Simulation summary

Within rSCAN, HFeO₂ (space group Pmn2₁, orthorhombic) (under +2.25% shear between [100] and [001]) is found to have a net magnetic moment μ of 0.25 μ_B/atom.

ZnInAl (space group P4mm, tetragonal) was studied in GGA-PBEsol, where its density equals 5.780 g cm⁻³, its mean NN distance equals 2.684 angstrom, its unit cell dimension a equals 3.111 angstrom, its cell length c equals 6.151 angstrom and its average nearest-neighbor distance at the 9-coordinate In site equals 2.984 angstrom.

Within SevenNet-l3i5+D3(BJ) (machine-learned potential), MgZn₂O₃ (space group Cm, monoclinic) is found to have a volume per atom of 12.1 Å3/atom.

Within r²SCAN, face-centered cubic Co is found to have a net magnetic moment μ of 1.85 μ_B/atom. When it is measured, the net moment is 1.75 μB/atom (extrapolated to 0 K, by extrapolation from cubic alloys).

Ni₃Sb (space group Pm3̄m, cubic) was studied in GGA-PBEsol, where its density of electronic states g(E) within roughly 0.2 eV on either side of the Fermi level equals 0.870 states/eV per atom and its mean Fermi velocity ⟨vF⟩ equals 2.682 10⁵ m/s.

Within rev-vdW-DF2, rock-salt SnSe (space group Fm3̄m, cubic) is found to have a volume per atom of 28.4 Å3/atom. Experimentally, it has a volume of 27.27 Å³/atom (diffraction).

GdNaInHg (space group P4/nmm) was studied in PET-OMat-S (machine-learned potential), where its volume per atom equals 26.3 Å3/atom.

Within rev-vdW-DF2, h-BN (-2% [11̄00] uniaxial strain) is found to have a unit cell dimension a of 2.475 angstrom, a cell length c of 6.540 angstrom, a density of 2.346 g cm⁻³, a mean NN distance of 1.428 angstrom, a smallest first-neighbour distance of nitrogen of 1.428 angstrom and a maximum first-shell bond length around nitrogen of 1.443 angstrom. Experimentally, unstrained BN (hexagonal (layered), P63/mmc) has a = 2.504, c = 6.661 Å. Experimentally, unstrained BN (hexagonal, P63/mmc) has a density of 2.29 g/cm³.

Within r²SCAN, LaCuSTe (space group P2₁/c, monoclinic) (-1.5% (010) biaxial strain) is found to have a maximum first-shell bond length around lanthanum of 3.676 angstrom and an out-of-plane strain ε⊥ for the (010) orientation of 1.035 %.

InB₃N₃P (space group Pmm2, orthorhombic) was studied in PBE+D3(BJ), where its lowest zone-centre optic mode frequency (negative when imaginary) equals -162.3 cm^-1.

PdPtSbCd (space group P3m1, trigonal) was studied in revTPSS, where its density of electronic states g(E) within roughly 0.2 eV on either side of the Fermi level equals 0.447 states/eV per atom and its mean Fermi velocity ⟨vF⟩ equals 8.115 10⁵ m/s.

Within GGA-PBEsol, Sc₃InGaN₅ (space group I4mm, tetragonal) (-0.5% [001] uniaxial strain) is found to have a volume per atom of 11.1 Å3/atom.

Within GGA-PBE, ScGaN2 (space group R-3m) (+0.5% biaxial strain in the (10-10) plane) (remark: without LO-TO splitting) is found to have a highest-frequency Γ mode without LO–TO splitting of 615 cm^-1.

Within GGA-PBEsol, GeSi₇ (space group Cm, monoclinic) (initial structure: P1) is found to have a min. NN distance for Si of 2.346 angstrom.

Within GGA-PBEsol, MgZn3S2Se2 (space group P3m1) (+3% uniaxial strain along [1-100], other dimensions held) is found to have a hole effective mass (harmonic mean over directions) of 0.403 m_e, a strain energy of 5.590 meV atom⁻¹ and a uniaxial stress (tension positive) of 2.879 GPa.

CsVMo₂O₈ (space group P3̄m1, trigonal) was studied in PBE+U, where its maximum spin magnetic moment on a single atom equals 1.764 Bohr magnetons.